First-principles data

Compound, Symmetry, Case, Theory, Result, observed
orthorhombic AlHg2CuTe4, Pmn21, -, "AMSET without the carriers' screening of phonons (r2SCAN's bands fitted to HSE06's, with spin-orbit coupling)", "Fröhlich scattering fraction for electrons in the impurity-free crystal at 300 K 98 %; best-to-worst-axis S²σ ratio at 300 K from AMSET, at the electron concentration that maximizes the best-axis S²σ 1.4; AMSET-calculated best-axis power factor (PF) at 300 K, maximized over electron concentration 4.4 μW/(cm K²); AMSET n-type conductivity at 300 K for n = 10¹⁹ cm⁻³ 710 S/cm; AMSET-calculated mobility at 300 K for an electron concentration of 10¹⁹ cm⁻³ 443 cm²/(V s)", -
monoclinic ordered ZnTe0.5S0.5, Cm, -, r2SCAN, density ρ 5.08 g/cm3; energy relative to competing phases 50 meV per atom; crystal binding energy relative to isolated atoms 2.77 eV atom⁻¹, -
BaAl2(CN2)4, P21212, -, r2SCAN, density ρ 3.06 g/cm3; energy relative to competing phases 54 meV per atom; crystal binding energy relative to isolated atoms 5.84 eV atom⁻¹, -
tetragonal Ga2GeSe, I-42d, -, r2SCAN+rVV10, incompressibility 62 GPa, -
orthorhombic CaLiN, Pna21, -, r2SCAN, net magnetic moment μ 0.0 μB per atom, -
trigonal ZnSrAsH, P3m1, "temperature: 300, grain: 50", "Boltzmann equation in PET-MAD, on a structure that the potential relaxed and DFT didn't", "MLIP-BTE ⟨κ_lat⟩ at 300 K 4.50 W/m·K; maximum directional lattice thermal conductivity κ_lat at T = 300 K (BTE with MLIP force constants) 5.03 W/m·K; smallest principal value of the MLIP-based BTE lattice thermal conductivity tensor at 300 K 3.46 W/m·K; ratio of maximum to minimum directional lattice thermal conductivity at 300 K from the Boltzmann transport equation with a machine learning interatomic potential 1.45; isotropic average of κ_l at 300 K in the absence of isotopic disorder (MLFF-based Boltzmann transport calculation) 4.57 W/m·K; mean relative phonon linewidth at 300 K (BTE, machine-learning potential) 1.43 %", -
cubic AlBeB, F-43m, -, r2SCAN, density ρ 2.56 g/cm3; energy relative to competing phases -31 meV per atom; crystal binding energy relative to isolated atoms 4.61 eV atom⁻¹, -
orthorhombic PdBr2, Pnnm, -, r2SCAN, volume per atom 29 Å³/atom, PdBr2 (C2/c): volume = 27.39 Å³/atom (diffraction)
rock-salt MgSe, Fm-3m, temperature: 300, Boltzmann equation in r2SCAN, "κ_l,avg at T = 300 K (r²SCAN) 10.8 W/m·K; r2SCAN BTE phonon thermal conductivity κ_ph in the direction of poorest heat conduction at 300 K 10.78 W/m·K; κ_L,max/κ_L,min at 300 K (r2SCAN, BTE) 1.00; average phonon linewidth-to-frequency ratio at 300 K from the Boltzmann transport equation with r2SCAN 3.21 %; relative coherence contribution to the lattice thermal conductivity at 300 K (BTE, r2SCAN) 1.01 %", -
hexagonal GeSb2Te, P63mc, (0001) facet, r2SCAN+rVV10, E_surf 0.2 J m⁻², -
tetragonal Ga2ZnSiAs4, I-42m, carriers: electrons, "a thermal average over PBEsol's bands (fitted to HSE06's, with spin-orbit coupling)", conduction-band conductivity mass m*_σ based on HSE06 band energies 0.162 m_e, -
rhombohedral AlMgSbTe, R3m, temperature: 300, r2SCAN+rVV10, r2SCAN BTE lattice thermal conductivity along c at 300 K 12.71 W/m·K, -
wurtzite BAs, P63mc, -, r2SCAN+rVV10, density ρ 5.24 g/cm3; energy relative to competing phases 18 meV per atom; crystal binding energy relative to isolated atoms 4.79 eV atom⁻¹, "BAs (zincblende, F-43m): density = 5.22 g/cm³ (300 K)"
orthorhombic GaZn3SbTe3, Pmm2, -, r2SCAN+rVV10, formation energy per atom -0.4 eV atom⁻¹, -
damiaoite (In2Pt), -, -, r2SCAN, formation energy per atom -0.6 eV atom⁻¹, -
monoclinic GaCoO3, C2/m, "(40-1) facet, treated as non-magnetic", r2SCAN, E_surf 1.3 J m⁻², -
orthorhombic InSeO3Cl, Pnma, -, r2SCAN+rVV10, net magnetic moment μ 0.0 μB per atom, -
rhombohedral PtBa4, R-3m, -, r2SCAN+rVV10, shear modulus G 5 GPa; Young modulus 14 GPa, -
ThCr2Si2-type LaCo2Si2, I4/mmm, -, r2SCAN, net magnetic moment μ 0.0 μB per atom, -
Ag2InGaTe4, I-4, "temperature: 600, bands: hse06, carriers: holes, doping: 19", phonons at Γ and the response to a field (r2SCAN), static dielectric constant used in AMSET 12.3; effective polar optical phonon energy 20 meV, -
tetragonal Ti2La3Ge2Si2N11, P42bc, -, r2SCAN, density ρ 5.14 g/cm3; crystal binding energy relative to isolated atoms 5.84 eV atom⁻¹, -
Ba2YbSc2S6, C2/c, -, r2SCAN, volume per atom 25 Å³/atom, -
TiNbRu2, Fm-3m, (110) surface, r2SCAN, electron work function 4.5 eV, -
monoclinic AlMgNaAs2, P2/m, -, r2SCAN, net magnetic moment μ 0.0 μB per atom, -